Simulation summary

| Compound | Symmetry | System | Theory | Remark | Result | lab value |
|---|---|---|---|---|---|---|
| L21 Ni2MnIn | - | - | r2SCANh | - | local spin moment on Ni 0.95 μB; local spin moment on Mn 4.12 μB | ordered moment = 0.34 μB (for Ni, 15 K, XMCD), ordered moment = 3.7 μB (for Mn, 15 K, XMCD) |
| rutile-type NiF2 | - | - | optB88-vdW | - | local spin moment on Ni 1.60 μB | ordered moment = 2 μB (rutile, for Ni) |
| Ni2Mo3O8 | P63mc | - | rVV10 | - | local spin moment on Ni 1.51 μB | ordered moment = 1.1 μB (hexagonal, polar honeycomb M2Mo3O8 type, single crystal, for Ni, 2 K, single-crystal neutron diffraction) |
| O'3-NaNiO2 | C2/m | - | rVV10 | - | local spin moment on Ni 0.72 μB | ordered moment = 1 μB (monoclinic Jahn-Teller distorted layered structure, powder, for Ni, neutron diffraction) |
| CuAl2-type Zr2Ni | - | - | r2SCAN-L | - | local spin moment on Ni 0.00 μB | - |
| γ′-Ni3Al | Pm-3m | - | r2SCAN+D4 | - | local spin moment on Ni 0.36 μB | ordered moment = 0.075 μB (cubic Cu3Au type (L1_2), for Ni, magnetisation) |
| Ni3S4 | Fd-3m | - | AM05 | - | local spin moment on Ni 0.00 μB | - |
| TaNi3 | P2_1/m | - | PBE0 | - | local spin moment on Ni 0.00 μB | - |
| columbite-type NiNb2O6 | - | - | r²SCAN | - | local spin moment on Ni 1.64 μB | - |
| Ni2MnGa | Fm-3m | - | r2SCANh | - | local spin moment on Ni 0.97 μB; local spin moment on Mn 3.96 μB | ordered moment = 0.24 μB (L2_1, for Ni, extrapolated to 0 K by fit, polarised neutron scattering), ordered moment = 2.74 μB (L2_1, for Mn, extrapolated to 0 K by fit, polarised neutron scattering) |
| CaCu5-type LaNi5 | P6/mmm | - | B3LYP | - | local spin moment on Ni 0.64 μB | - |
| Nd3Ni13B2 | P6/mmm | - | vdW-DF-cx | 4f moments left out | local spin moment on Ni 0.24 μB | - |
| CdCl2-type NiI2 | R-3m | - | r2SCAN+rVV10 | - | local spin moment on Ni 1.40 μB | ordered moment = 1.6 μB (for Ni, 4.2 K, neutron diffraction) |
| CdI2-type NiTe2 | - | - | revTPSS | - | local spin moment on Ni 0.00 μB | - |
| cubic NiSe2 | - | - | rVV10 | - | local spin moment on Ni 0.00 μB | - |
| Li3NiCoMnO6 | C2 | - | PBE0 | - | local spin moment on Ni 1.68 μB; local spin moment on Mn 2.64 μB | - |
| trirutile-type NiTa2O6 | - | - | vdW-DF2 | - | local spin moment on Ni 1.57 μB | ordered moment = 1.6 μB (for Ni, 1.5 K, neutron powder diffraction) |
| Heusler Ni2TiGa | Fm-3m | - | MS2 | - | local spin moment on Ni 0.00 μB; local spin moment on Ti 0.00 μB | - |
| NiO | Fm-3m | - | rev-vdW-DF2 | - | local spin moment on Ni 1.32 μB | ordered moment = 2 μB (rock salt, for Ni) |
| L21 Ni2MnSn | - | - | r²SCAN | - | local spin moment on Ni 0.28 μB | - |
| β-NiS | - | - | rev-vdW-DF2 | - | local spin moment on Ni 0.00 μB | NiS (nickel arsenide structure, P63/mmc): ordered moment = 1.7 μB (for Ni, low-temperature antiferromagnetic phase) |
| heazlewoodite (Ni3S2) | - | - | B3LYP | - | local spin moment on Ni 0.00 μB | - |
| Ni | Fm-3m | - | r2SCAN0 | - | local spin moment on Ni 0.94 μB | ordered moment = 0.6 μB (fcc, for Ni, 0 K, neutron diffraction) |
| double perovskite Ba2NiWO6 | - | - | GGA-PBEsol | - | local spin moment on Ni 1.53 μB | ordered moment = 2.3 μB (perovskite, for Ni, neutron diffraction) |
| NiCr2O4 | Fd-3m | - | revPBE+D3 | D3 may have made this false | local spin moment on Ni 1.28 μB; local spin moment on Cr 2.30 μB | NiCr2O4 (Fddd): ordered moment = 1.83 μB (for Ni, 2 K, neutron powder diffraction), ordered moment = 1.49 μB (for Cr, 2 K, neutron powder diffraction) |
| L21 Ni2TiIn | - | - | AM05 | - | local spin moment on Ni 0.00 μB; local spin moment on Ti 0.00 μB | - |
| ilmenite NiTiO3 | R-3 | - | RPBE | - | local spin moment on Ni 1.53 μB | ordered moment = 2.25 μB (powder, for Ni, neutron diffraction) |
| inverse spinel NiFe2O4 | Imma | - | r2SCANh | - | local spin moment on Ni 1.64 μB; local spin moment on Fe 3.94 μB | NiFe2O4 (Fd-3m): ordered moment = 4.73 μB (for Fe, octahedral site, neutron diffraction); NiFe2O4 (inverse spinel, Fd-3m): ordered moment = 2.22 μB (for Ni, octahedral B site, neutron diffraction) |
| cubic NiS2 | - | on the r2SCAN structure | r2SCAN with its own U and V | - | local spin moment on Ni 1.62 μB | ordered moment = 1.17 μB (for Ni) |